Computed values

Crystal	Symmetry	Case	lab value	Theory	Remark	Result
La<sub>3</sub>GdO	Pm-3m, #221	-	-	r2SCAN meta-GGA	-	bulk elastic modulus 48 GPa
Sc2ZnGe2	P4/mbm	(201) surface	-	r2SCAN meta-GGA	-	work function φ 4.1 eV
Ru	-	-	-	r2SCAN meta-GGA	-	superconducting gap variation across the Fermi surface (r2SCAN, SOC-corrected where applicable) 44 %; r2SCAN London penetration depth λ<sub>L</sub> in the clean limit, including any SOC correction 27 nm; clean-limit coherence length (r2SCAN, with any SOC correction) 490 nm; r2SCAN λ⟨ω²⟩ with spin-orbit correction where applied 288 meV²; ω<sub>log</sub> (r2SCAN, with any SOC correction) 23.7 meV; defect-free depairing current density j<sub>dp</sub> 29 MA/cm²
Mo5Cr11	Pm	-	-	r2SCAN+rVV10	-	D<sub>calc</sub> 8.00 g/cm³; formation energy ΔE<sub>cp</sub> relative to the most competing phases 115 meV atom⁻¹; E<sub>coh</sub> 4.34 eV atom⁻¹; Fermi-level density of states 0.238 per eV per atom
Hf<sub>2</sub>AlC MAX phase	P6<sub>3</sub>/mmc, #194	-	-	r2SCAN, with independent particles	-	optical constant k of the film at 365 nm 2.45; optical constant n of the film at a wavelength of 365 nm 2.66
Ag6Au7	R-3m	(01-18) surface	-	r2SCAN meta-GGA	-	surface energy σ 0.9 J/m²
Cd<sub>4</sub>Te<sub>2</sub>SeS	I-42m, #121	(001) facet	-	r2SCAN+rVV10	-	surface energy σ 0.5 J/m²
ZnAl<sub>2</sub>GeN<sub>4</sub>	I-42m, #121	-	-	HSEsol, of the electrons alone, at long wavelengths	-	refractive index 2.158; birefringence Δn 0.001
Y2FeCrO6	P21/c	-	-	Meep, on r2SCAN+U with the gap of HSE06	-	extinction ratio of the wire-grid polariser at a wavelength of 248 nm 9.3 dB
SrBiMnFeO6	R3	-	-	r2SCAN+U	-	bulk elastic modulus 155 GPa
LiSnS<sub>2</sub>	R-3m, #166	-	-	r2SCAN+rVV10	-	net spin moment 0.0 Bohr magnetons per atom
Lu<sub>3</sub>Co<sub>11</sub>B<sub>4</sub>	P6/mmm, #191	-	-	r2SCAN meta-GGA	-	D<sub>calc</sub> 9.78 g/cm³; formation energy ΔE<sub>cp</sub> relative to the most competing phases 31 meV atom⁻¹; E<sub>coh</sub> 5.30 eV atom⁻¹; Fermi-level density of states 0.61 per eV per atom
Zn3Al2Te6	R3	-	-	r2SCAN meta-GGA	-	static dielectric constant ε<sub>0</sub> 10
Pt<sub>5</sub>Ag<sub>7</sub>	P-3m1, #164	-	-	r2SCAN meta-GGA	-	width of the hyperbolic energy window 0.00 eV; chroma √(a*² + b*²) 8; lightness index L* 83; a* (CIE 1976 L*a*b*) 0.00; CIE b* 8; lowest principal plasma energy 4.22 eV
Nd2C2S	C2/c	(101) surface	-	r2SCAN meta-GGA	-	work function φ 2.6 eV
AgCuSnTe3	P21/m	-	-	r2SCAN+rVV10	-	width of the hyperbolic energy window 0.00 eV; chroma √(a*² + b*²) 10; lightness index L* 72; a* (CIE 1976 L*a*b*) 5; CIE b* -8; lowest principal plasma energy 2.95 eV
Gd<sub>5</sub>Y<sub>3</sub>O<sub>12</sub>	I2<sub>1</sub>2<sub>1</sub>2<sub>1</sub>, #24	temperature: 300, mass of: Y, mass: 157.2	-	Boltzmann equation in r2SCAN, with Y's mass set to 157.2	without scattering by spins	average lattice thermal conductivity at 300 K (BTE, r2SCAN) with the atomic mass of one element changed 10.92 W m⁻¹ K⁻¹; lattice thermal conductivity along the most conductive direction at 300 K (BTE, r2SCAN, atomic mass of one element changed) 11.05 W m⁻¹ K⁻¹; lowest directional κ<sub>L</sub> at 300 K (r2SCAN, phonon BTE, mass of one element altered) 10.81 W m⁻¹ K⁻¹; lattice thermal conductivity anisotropy κ<sub>max</sub>/κ<sub>min</sub> at 300 K with one element's mass changed (BTE, r2SCAN) 1.02; isotopically pure average lattice thermal conductivity at 300 K (r2SCAN, BTE, one element's mass changed) 10.98 W m⁻¹ K⁻¹; κ<sub>L</sub> along a at 300 K (BTE, r2SCAN, one element's mass modified) 11.05 W m⁻¹ K⁻¹
CaHgO<sub>2</sub>	R-3m, #166	-	-	r2SCANh, of the electrons alone, at long wavelengths	-	birefringence Δn 0.262; refractive index 1.935
BaPd<sub>3</sub>Sn<sub>2</sub>	P6mm, #183	(10-10) facet	-	r2SCAN meta-GGA	-	work function φ 3.0 eV
TlAsO<sub>2</sub>	Cc, #9	-	-	r2SCAN+rVV10	-	net spin moment 0.0 Bohr magnetons per atom
BaNb<sub>2</sub>O<sub>6</sub>	Pmma, #51	-	BaNb2O6 (C2221): band gap 3.77 eV (powder, diffuse reflectance), band gap 3.84 eV (powder, diffuse reflectance)	HSE06 hybrid DFT	-	calculated minimum direct band gap 3.89 eV; calculated band gap with SOC 3.27 eV
YPd<sub>5</sub>Al<sub>2</sub>	I4/mmm, #139	(100) facet	-	r2SCAN meta-GGA	-	surface energy σ 1.6 J/m²
InO	I4/mmm, #139	-	-	HSE06 hybrid DFT	-	aa component of the lattice thermal conductivity tensor at 300 K (phonon Boltzmann equation, DFT-HSE06) 23.94 W m⁻¹ K⁻¹; b-axis lattice thermal conductivity at 300 K (HSE06, phonon BTE) 23.94 W m⁻¹ K⁻¹; lattice thermal cond. κ<sub>latt</sub> ∥ c (T = 300 K, HSE06, Boltzmann eq.) 20.25 W m⁻¹ K⁻¹; phonon mean free path at 50% cumulative lattice thermal conductivity at 300 K (BTE, HSE06) 117.8 nm; isotopically pure mean κ<sub>L</sub> at 300 K (HSE06, BTE) 22.73 W m⁻¹ K⁻¹; relative contribution of four-phonon processes to the scattering of heat-carrying modes at 300 K, from the Boltzmann transport equation with HSE06 6.0 %
layered alpha-LiAlO<sub>2</sub>	-	-	density 3.4 g/cm³ (α, theoretical density)	HSE06 hybrid DFT	-	calculated minimum direct band gap 8.57 eV; D<sub>calc</sub> 3.43 g/cm³; formation energy ΔE<sub>cp</sub> relative to the most competing phases -81 meV atom⁻¹